Calculated properties

CrBaSb₂ in I4/mmm; DFT-PBEsol; cell parameter a 4.308 Å; cell parameter along the c axis 24.58 Å; mass per unit volume 6.303 g/cm³; mean nearest-neighbor separation 2.979 Å; shortest center-to-vertex distance in the Cr coordination polyhedron 2.696 Å; first-shell Cr bond distance (max.) 3.046 Å
ordered Ge₀.₂₅Si₀.₇₅O₂ in P3, -1.2% biaxial strain parallel to (0001); DFT-PBEsol; cell parameter a 5.022 Å; cell parameter along the c axis 8.779 Å; mass per unit volume 2.467 g/cm³; mean nearest-neighbor separation 1.626 Å; shortest center-to-vertex distance in the Ge coordination polyhedron 1.719 Å; first-shell Ge bond distance (max.) 1.737 Å
In₂CuCoLi₄ in R3m; DFT-PBEsol; cell parameter a 4.346 Å; cell parameter along the c axis 21.50 Å; mass per unit volume 5.381 g/cm³; mean nearest-neighbor separation 2.634 Å
Sc₃InO₆ in Pm, at 8 GPa; DFT (r2SCAN); cell parameter a 5.893 Å; b-axis lattice constant 3.410 Å; cell parameter along the c axis 6.326 Å; mass per unit volume 4.752 g/cm³; mean nearest-neighbor separation 2.035 Å; shortest center-to-vertex distance in the O coordination polyhedron 1.958 Å
FeLaTe₃ in Pm3̄m; DFT-PBE; cell parameter a 5.210 Å; mass per unit volume 6.780 g/cm³; mean nearest-neighbor separation 2.821 Å
ordered Mg₂Si₀.₅Ge₀.₅ in P4/mmm; DFT-PBE; cell parameter a 4.517 Å; cell parameter along the c axis 6.381 Å; mass per unit volume 2.524 g/cm³; mean nearest-neighbor separation 2.762 Å; shortest center-to-vertex distance in the Ge coordination polyhedron 2.770 Å; first-shell Ge bond distance (max.) 2.770 Å
ordered In₀.₅Al₀.₅As₀.₅Sb₀.₅ in Pmm2; DFT-PBE; cell parameter a 4.345 Å; b-axis lattice constant 4.387 Å; cell parameter along the c axis 6.184 Å; mass per unit volume 4.768 g/cm³; mean nearest-neighbor separation 2.613 Å; shortest center-to-vertex distance in the Al coordination polyhedron 2.545 Å
Hf3Ti3N4 in R32, at 4 GPa; DFT (r2SCAN); cell parameter a 5.357 Å; cell parameter along the c axis 14.84 Å; mass per unit volume 9.928 g/cm³; mean nearest-neighbor separation 2.137 Å; shortest center-to-vertex distance in the Hf coordination polyhedron 2.172 Å; first-shell Hf bond distance (max.) 2.233 Å
ordered CsPbCl₁.₅Br₁.₅ in P4̄m2; DFT-PBEsol; cell parameter a 5.748 Å; cell parameter along the c axis 11.49 Å; mass per unit volume 4.488 g/cm³; mean nearest-neighbor separation 3.086 Å; shortest center-to-vertex distance in the Cs coordination polyhedron 3.973 Å; first-shell Cs bond distance (max.) 4.157 Å
ordered W₀.₅Mo₀.₅O₃ in Pmm2; DFT-PBE; cell parameter a 3.791 Å; b-axis lattice constant 7.534 Å; cell parameter along the c axis 4.041 Å; mass per unit volume 5.407 g/cm³; mean nearest-neighbor separation 1.824 Å; shortest center-to-vertex distance in the W coordination polyhedron 1.764 Å
PdCo₂ in P6̄m2; DFT-PBEsol; cell parameter a 2.596 Å; cell parameter along the c axis 12.33 Å; mass per unit volume 10.35 g/cm³; mean nearest-neighbor separation 2.507 Å
ordered Rb₀.₅K₀.₅H₂N in Pm; DFT (LDA); cell parameter a 4.553 Å; b-axis lattice constant 3.687 Å; cell parameter along the c axis 6.095 Å; mass per unit volume 2.567 g/cm³; mean nearest-neighbor separation 1.465 Å; angle β between the conventional lattice vectors a and c 98.19 °
zirconium nitride in P6₃/mmc; DFT-PBE; cell parameter a 3.194 Å; cell parameter along the c axis 5.495 Å; mass per unit volume 7.199 g/cm³; mean nearest-neighbor separation 2.299 Å; shortest center-to-vertex distance in the N coordination polyhedron 2.299 Å; first-shell N bond distance (max.) 2.299 Å [expt.: ZrN (NaCl type, Fm-3m): density 7.349 g/cm³ (X-ray density)]
Zn₃YPAs₂ in P6̄m2; DFT (LDA); cell parameter a 4.391 Å; cell parameter along the c axis 10.29 Å; mass per unit volume 4.503 g/cm³; mean nearest-neighbor separation 2.367 Å; shortest center-to-vertex distance in the Zn coordination polyhedron 2.264 Å; first-shell Zn bond distance (max.) 2.578 Å
ordered In₀.₅Ga₀.₅As in P3m1; DFT-PBEsol; cell parameter a 4.139 Å; cell parameter along the c axis 20.54 Å; mass per unit volume 5.465 g/cm³; mean nearest-neighbor separation 2.510 Å; shortest Ga nearest-neighbor distance 2.455 Å
ordered CdSe₀.₂Te₀.₈ in I4/mmm, uniaxial [110] strain of -1%; DFT-PBEsol; cell parameter a 4.175 Å; cell parameter along the c axis 29.88 Å; mass per unit volume 7.344 g/cm³; mean nearest-neighbor separation 2.895 Å; shortest center-to-vertex distance in the Cd coordination polyhedron 2.803 Å; first-shell Cd bond distance (max.) 3.111 Å
titanium dioxide-II, uniaxial [001] strain of +0.5%; DFT (LDA); cell parameter a 4.495 Å; b-axis lattice constant 5.440 Å; cell parameter along the c axis 4.878 Å; mass per unit volume 4.447 g/cm³; mean nearest-neighbor separation 1.865 Å; shortest center-to-vertex distance in the O coordination polyhedron 1.865 Å [expt.: TiO2 (Pbcn): a = 4.531, b = 5.501, c = 4.906 Å (powder, on the paper's own axes); unstrained TiO2 (srilankite, Pbcn): density 4.37 g/cm³]
Si₂CGe in P6̄m2; rev-vdW-DF2; cell parameter a 3.627 Å; cell parameter along the c axis 6.785 Å; mass per unit volume 3.025 g/cm³; mean nearest-neighbor separation 2.094 Å
Mg2PdAg in P4/mmm, +2.4% biaxial strain in the (110) plane; DFT-PBE; cell parameter a 3.240 Å; cell parameter along the c axis 6.802 Å; mass per unit volume 6.118 g/cm³; mean nearest-neighbor separation 2.777 Å; shortest center-to-vertex distance in the Mg coordination polyhedron 2.740 Å; first-shell Mg bond distance (max.) 3.645 Å
ZnCu₂Ni in P4/mmm; DFT-PBEsol; cell parameter a 3.542 Å; cell parameter along the c axis 3.646 Å; mass per unit volume 9.116 g/cm³; mean nearest-neighbor separation 2.505 Å; shortest center-to-vertex distance in the Cu coordination polyhedron 2.505 Å; first-shell Cu bond distance (max.) 2.542 Å [expt.: a = 3.635, c = 3.635 Å]
Ga₃FeHo₈ in P6₃mc; DFT-PBE; cell parameter a 9.957 Å; cell parameter along the c axis 6.914 Å
D019 SnFe₃ in P6₃/mmc, magnetic ordering: ferromagnetic; DFT-PBE; cell parameter a 5.463 Å; cell parameter along the c axis 4.311 Å; mass per unit volume 8.531 g/cm³; mean nearest-neighbor separation 2.536 Å [expt.: SnFe3 (P63/mmc): a = 5.462, c = 4.354 Å (powder X-ray diffraction)]
ZrCe₂O₆ in P3̄m1, +0.8% biaxial strain parallel to (0001); DFT-PBE; cell parameter a 3.831 Å; cell parameter along the c axis 9.110 Å; mass per unit volume 6.704 g/cm³; mean nearest-neighbor separation 2.265 Å; shortest center-to-vertex distance in the O coordination polyhedron 2.144 Å; first-shell O bond distance (max.) 2.735 Å
Ge8SSe7 in Pm, +2.4% uniaxial strain along [010]; rev-vdW-DF2; cell parameter a 8.524 Å; b-axis lattice constant 3.965 Å; cell parameter along the c axis 11.06 Å; mass per unit volume 5.180 g/cm³; mean nearest-neighbor separation 2.554 Å; shortest center-to-vertex distance in the Se coordination polyhedron 2.569 Å